We ran PBEsol+D3 on AlInCdO4 (R3m) ([11-20] axis strained uniaxially by +2%) (remark: doubtful: the differences between the cells may be largely numerical noise or rounding) and found that its hole effective mass m_h* harmonically averaged over directions is 2.685 m₀. When MgS (P63mc) (at 3 GPa) is calculated with PBE, the calculated direct band gap is 3.568 eV. We ran PET-MAD-S 1.6 (machine-learned potential) on Cu3Au-type Ir3Pa (ε_biax = -1.2% in the (001) plane) and found that its V/N is 17 Å^3/atom. Experiment gives unstrained Ir3Pa (Pm-3m) a volume of 16.57 Å³/atom (diffraction). We ran PBEsol on Ti7HfN4 (Imm2) and found that its ΔE_f is -1.5 eV atom⁻¹. When AlGaIn2O6 (P-6m2) is calculated with PBE+D3(BJ), the V/N is 12 Å^3/atom. When WZn3S6 (Fm-3m) is calculated with PET-OMat-S (machine-learned potential), the V/N is 21 Å^3/atom. We ran GFN1-xTB (tight binding) on Ga4InAlP4As2 (Cm) (ε_biax = +1% in the (100) plane) and found that its V/N is 23 Å^3/atom. When Ti3LiSe6 (P-3m1) (ε_biax = +1.2% in the (0001) plane) is calculated with PBE+D3(BJ), the a-axis lattice constant is 3.556 Å, the c-axis lattice parameter is 18.00 Å, the mass density is 5.260 g cm⁻³, the mean nearest-neighbor separation is 2.564 Å, the smallest first-neighbour distance of titanium is 2.540 Å and the longest Ti–X distance (X = first-shell neighbor) is 2.597 Å. We ran PBE on Al2GaP3 (Cm) ([001] axis strained uniaxially by +3%) and found that its a-axis lattice constant is 20.07 Å, its cell parameter along the b axis is 3.868 Å, its c-axis lattice parameter is 6.577 Å, its mass density is 2.818 g cm⁻³, its mean nearest-neighbor separation is 2.387 Å and its smallest first-neighbour distance of gallium is 2.390 Å. We ran LAK on a freestanding sheet of WSeS (uniaxial strain of +0.75% parallel to the shortest primitive vector) (remark: doubtful) and found that its conduction band minimum below the vacuum level is 3.6 eV. When MgSiO3 ilmenite is calculated with PBE, the a-axis lattice constant is 4.782 Å, the c-axis lattice parameter is 13.70 Å, the mass density is 3.686 g cm⁻³ and the mean nearest-neighbor separation is 1.829 Å. In experiments on MgSiO3 (R-3), a = 4.728, c = 13.558 Å (single crystal, single-crystal X-ray diffraction) and the density is 3.8 g/cm³ (akimotoite). We ran spline MEAM (force field) on open-framework Si (Si24) (Cmcm) (-2.25% biaxial strain in the (001) plane) (remark: without LO-TO splitting) and found that its highest-frequency Γ mode without LO–TO splitting is 622 cm^-1. Measurements on unstrained Si (diamond, Fd-3m) find a highest zone-centre phonon of 520.2 cm⁻¹ (single crystal, 298 K, Raman scattering). We ran PBE+D3(BJ) on W2MoReTe8 (Pm) (+1.6% uniaxial strain along [100]) and found that its DOS within ~0.4 eV of E_F is 0.372 states/eV per atom, its total energy per atom referenced to zero strain is 2.699 meV atom⁻¹ and its uniaxial stress (tension positive) is 2.256 GPa. We ran MACE-MPA-0 (machine-learned potential) on Ga2PAs (Cm) (-3% biaxial strain in the (100) plane) and found that its total energy per atom referenced to zero strain is 19.45 meV atom⁻¹ and its direction-averaged in-plane stress σ_ip (positive for tension) is -4.744 GPa. We ran LDA on SnGeTe2 (Cm) (under biaxial strain of -1.5% in the (100) plane, other dimensions fixed) (remark: doubtful: the gap is so narrow that the bands may be crossed or inverted) and found that its calculated direct band gap is 0.213 eV. We ran MACE-MPA-0 (machine-learned potential) on Zr4C3 (R-3m) and found that its V/N is 15 Å^3/atom.